First-principles data

K2Sc4O7 in P-31m | PBE | calculated least direct gap 4.39 eV
Bi2Th3O8I2 in I4mm | HSE06 | calculated least direct gap 2.96 eV
lithium perchlorate in I-4 | HSE06 | calculated least direct gap 8.35 eV | density 1.82 g/cm³; vs measured: LiClO4 (Pnma): density = 2.43 g/cm³ (given as specific gravity)
LiLaO2 in I4_1/amd | HSE06 | calculated least direct gap 4.30 eV
Zn2NBr in I-42d | HSE06 | calculated least direct gap 2.91 eV | density 5.20 g/cm³ | energy above competing phases 21 meV/atom; vs measured: Zn2NBr (Pna21): band gap = 3.28 eV
Li2Mo3S4 in P1 | PBE | calculated least direct gap 1.43 eV
CaZn2N2 in P-3m1 | r2SCAN | calculated least direct gap 1.13 eV; vs measured: band gap = 1.98 eV (trigonal, isostructural to CaMg2N2, ceramic, 10 K, photoluminescence)
LaLuAu2O4 in C2/m | HSE06 | calculated least direct gap 3.66 eV | density 9.13 g/cm³
MnReF6 in R3 | r2SCAN+U | calculated least direct gap 3.79 eV
Na2FeO3 in Fddd | r2SCAN+U | calculated least direct gap 1.34 eV
KTiBr5 in R32 | HSE06 | calculated least direct gap 2.88 eV
CdSnSeBr2 in Pnma | HSE06 | calculated least direct gap 2.13 eV
PH4Cl in F-43m | vdW-DF2 | calculated least direct gap 3.60 eV
LaMoN3 in R3c | HSE06 | calculated least direct gap 2.35 eV
FrTaCl6 in C2/c | HSEsol | calculated least direct gap 4.09 eV | calculated band gap with spin-orbit coupling 3.98 eV | density 4.19 g/cm³ | energy above competing phases -83 meV/atom
Rb(ClO4)Ne in Cmcm | HSE06 | calculated least direct gap 7.54 eV
TlLaSe2 in R-3m | HSE06 | calculated least direct gap 2.58 eV | density 6.35 g/cm³
RbHgInF6 in Pmmm | HSE06 | calculated least direct gap 4.94 eV
Na2Mn3C9Cl8 in P-3m1 | r2SCAN+rVV10 | calculated least direct gap 0.07 eV
lutetium niobate in P2/c | PBE | calculated least direct gap 3.65 eV
RbKTe in P4/nmm | HSE06 | calculated least direct gap 2.68 eV
Ca2Si5N8 in Cc | HSE06 | calculated least direct gap 4.88 eV | density 3.07 g/cm³ | energy above competing phases -53 meV/atom
Na2LuYO4 in C2/c | HSE06 | calculated least direct gap 5.73 eV | density 5.86 g/cm³ | energy above competing phases -1 meV/atom
NaEuTi2O6 in P1 | r2SCAN | calculated least direct gap 0.62 eV
LiPOF4 in C2/c | HSE06 | calculated least direct gap 8.23 eV | density 2.71 g/cm³
Cu2SnBr2F4 in I4/mmm | HSE06 | calculated least direct gap 0.37 eV
hexagonal potassium hexafluorogermanate in P6_3mc | HSE06 | calculated least direct gap 8.79 eV
sodium hydroxide in I4_1md | HSE06 | calculated least direct gap 5.50 eV
Ba2SnTe3 in Imm2 | HSE06 | calculated least direct gap 1.33 eV
strontium metatantalate in P6_3/mcm | HSE06 | calculated least direct gap 5.99 eV; vs measured: SrTa2O6 (orthorhombic, Pnma): band gap = 4.4 eV
KY2CuSe4 in Cmcm | HSE06 | calculated least direct gap 1.90 eV
CaMgRhH5 in P4/nmm | HSE06 | calculated least direct gap 1.92 eV